LaMoN2 in R-3m by MACE-MPA-0 (machine-learned potential) -> C44 111.7 GPa, VRH Poisson's ratio 0.317, vL (polycrystal) 6.165 km/s, vt (polycrystal) 3.192 km/s, elastic-constant Debye temperature TD 449.1 K
CaLaMg4Cu4 in P-1, in the CaScMg4Cu4 lattice by r2SCAN -> D(E) averaged from about 0.2 eV below to about 0.2 eV above EF 0.460 states/eV per atom
NaC9H7O7 in P-1, uniaxial strain ε = -1% along [001] by r2SCAN+D3(BJ) (remark: doubtful) -> orientationally averaged effective hole mass (harmonic average) 2.474 m0
Zr2CoNiSi2 in C2/m by r2SCAN -> compression modulus 180 GPa
ZnHfO3 in R-3c by r2SCAN -> electron effective mass m* 0.40 m0
HoBi2O4Cl in P4/mmm by Hartree-Fock -> largest atomic spin magnetic moment 4.007 μ_B
LuCuO3 in Pm-3m by PBEsol -> E_f -1.8 eV per atom
MgAl2HfO6 in P-3m1 by r2SCAN+D3(BJ) -> E_onset (α = 10 μm⁻¹) 5.851 eV, spectral reflectance at 589 nm 9.222 %, refractive index at 589 nm 1.872, imaginary part of the refractive index at 589 nm 0.000, refractive index at 193 nm 2.348, imaginary part of the refractive index at 193 nm 0.576
Fe2AlB2 in Cmmm by PBEsol -> volume per atom 9 Å³ per atom [experiment: volume = 9.28 Å³/atom (diffraction)]
C4H4Cl2HgN2O in P21/c, at 6 GPa by r2SCAN+D3(BJ) -> orientationally averaged effective hole mass (harmonic average) 3.476 m0
AgSn2Sb in P4/mmm by PBEsol -> D(E) averaged from about 0.2 eV below to about 0.2 eV above EF 0.477 states/eV per atom, average electron speed at the Fermi level 10.55 10⁵ m/s
ordered CuIn0.5Ga0.5O2 in P-6m2 by r2SCAN -> electron effective mass m* 0.52 m0
PdO2F2 in P-1, +2.4% biaxial (100) strain at constant perpendicular cell length by r2SCAN+D3(BJ) -> electron effective mass m* 2.20 m0
Mg2PtO4 in Cmmm by MACE-MPA-0 (machine-learned potential) (remark: without LO-TO splitting) -> highest Γ-point phonon frequency 558 cm-1
ordered Cd0.2Mg0.8S0.6Te0.4 in Imm2 by r2SCAN -> VRH shear modulus G 16.77 GPa, aggregate Young's modulus Y (VRH) 45.25 GPa, VRH Poisson's ratio 0.349, vL (polycrystal) 4.576 km/s, vt (polycrystal) 2.205 km/s
Ag2Cu2Zn in R-3m, in the Pt2Cu2Zn lattice by r2SCAN+rVV10 -> D(E) averaged from about 0.2 eV below to about 0.2 eV above EF 0.256 states/eV per atom